Computed values

1. Li6UZr2N6 in P-31m: DFT-r2SCAN density ρ 5.70 g cm⁻³, decomposition energy (negative if stable) 21 meV atom⁻¹, cohesive energy 4.90 eV atom⁻¹
2. CuGaO2 in Pna21: DFT-HSE06 atomic volume 12.0 Å³ per atom [expt.: volume 11.90 Å³/atom (293 K, diffraction)]